Computed values

Calculations on zincblende indium antimonide [F4̄3m] with PBE yield a Voigt–Reuss–Hill shear modulus of 20.22 GPa, an aggregate Young's modulus Y (VRH) of 51.50 GPa, a C11 of 56.29 GPa, a C12 of 28.67 GPa, a C44 of 26.11 GPa and a polycrystalline Poisson's ratio ν (Hill average) of 0.273. Measurements on it find a shear modulus of 22.1 GPa (isotropic average of measured elastic constants), a Young's modulus of 61.9 GPa (zincblende, isotropic polycrystal average), a C11 of 67.2 GPa (ZnS type, single crystal, adiabatic), a C12 of 35.8 GPa (zincblende), a C44 of 30.2 GPa (cubic, single crystal, 298 K) and a Poisson's ratio of 0.298 (isotropic average of measured elastic constants).

With PET-OMAD-S (machine-learned potential), we obtain for CaPbTe2 [P4/mmm] a Voigt–Reuss–Hill shear modulus of 21.75 GPa, an aggregate Young's modulus Y (VRH) of 55.42 GPa, a C11 of 69.01 GPa, a C12 of 42.39 GPa, a C13 of 10.23 GPa and a C33 of 103.8 GPa.

Calculations on ordered HgS₀.₅Se₀.₅ [Cm] with PET-OMAD-S (machine-learned potential) yield a Voigt–Reuss–Hill shear modulus of 12.98 GPa, an aggregate Young's modulus Y (VRH) of 35.98 GPa, a polycrystalline Poisson's ratio ν (Hill average) of 0.386, a polycrystalline longitudinal elastic wave velocity vl of 2.980 km s⁻¹, a transverse elastic wave velocity in the polycrystal of 1.284 km s⁻¹ and a Debye temperature derived from elastic moduli of 144.0 K.

With PBEsol, we obtain for TiSF₂ [P4/mmm] (using the HfSF₂ cell parameters) a Voigt–Reuss–Hill shear modulus of 39.79 GPa, an aggregate Young's modulus Y (VRH) of 91.03 GPa, a C11 of 108.5 GPa, a C12 of -2.50 GPa and a C13 of 5.43 GPa.

Calculations on wurtzite cadmium sulphide with r2SCAN+SOC yield a Voigt–Reuss–Hill shear modulus of 16.96 GPa, an aggregate Young's modulus Y (VRH) of 46.52 GPa, a C11 of 84.43 GPa, a C12 of 51.92 GPa, a C13 of 44.70 GPa and a C33 of 92.93 GPa. In the lab, it shows a shear modulus of 15 GPa (hexagonal, polycrystal, 293 K), a Young's modulus of 45 GPa, a C11 of 85.65 GPa (hexagonal, single crystal, constant electric field), a C12 of 52.12 GPa (quoted from Bolef et al.), a C13 of 45.67 GPa (wurtzite, single crystal, 300 K, adiabatic) and a C33 of 93.97 GPa (quoted from Bolef et al.).

Calculations on GaAlP2 [R3m] with LDA yield a Voigt–Reuss–Hill shear modulus of 50.85 GPa, an aggregate Young's modulus Y (VRH) of 126.3 GPa, a C11 of 155.1 GPa, a C12 of 48.26 GPa and a C13 of 34.55 GPa.

With r2SCAN+D3(BJ), we obtain for ordered In₀.₅Ga₀.₅Sb [P3m1] (remark: doubtful) a Voigt–Reuss–Hill shear modulus of 26.15 GPa, an aggregate Young's modulus Y (VRH) of 66.60 GPa, a C11 of 85.26 GPa, a C12 of 34.88 GPa, a C13 of 23.53 GPa and a C33 of 107.5 GPa.

With PET-OMat-S (machine-learned potential), we obtain for FeCo₄Ni₃ [P4̄m2] a Voigt–Reuss–Hill shear modulus of 92.52 GPa, an aggregate Young's modulus Y (VRH) of 237.3 GPa, a C11 of 254.2 GPa, a C12 of 135.6 GPa, a C13 of 153.1 GPa and a C33 of 246.8 GPa.

Calculations on InSbSe₃ [R3m] with PET-OMAD-S+D3(BJ) (machine-learned potential) yield a Voigt–Reuss–Hill shear modulus of 21.30 GPa, an aggregate Young's modulus Y (VRH) of 55.86 GPa, a C11 of 87.12 GPa, a C12 of 39.76 GPa, a C13 of 34.37 GPa and a C33 of 61.63 GPa.

With PBEsol, we obtain for wurtzite ZnTe [P63mc] a Voigt–Reuss–Hill shear modulus of 23.67 GPa, an aggregate Young's modulus Y (VRH) of 61.35 GPa, a C11 of 84.34 GPa, a C12 of 37.38 GPa and a C13 of 27.19 GPa. Measurements on ZnTe (F-43m) find a shear modulus of 23.4 GPa and a Young's modulus of 61.1 GPa.

With PET-MAD-S 1.6+D3(BJ) (machine-learned potential), we obtain for ordered RuGe₀.₂₅Si₀.₇₅ [R3] a Voigt–Reuss–Hill shear modulus of 73.50 GPa, an aggregate Young's modulus Y (VRH) of 192.2 GPa, a C11 of 276.8 GPa, a C12 of 116.5 GPa, a C13 of 105.1 GPa and a C33 of 289.8 GPa.

With PET-OMat-S (machine-learned potential), we obtain for SrSbFeMnO₆ [R3] a Voigt–Reuss–Hill shear modulus of 62.73 GPa, an aggregate Young's modulus Y (VRH) of 159.6 GPa, a C11 of 225.0 GPa, a C12 of 106.9 GPa, a C13 of 56.97 GPa and a C33 of 177.1 GPa.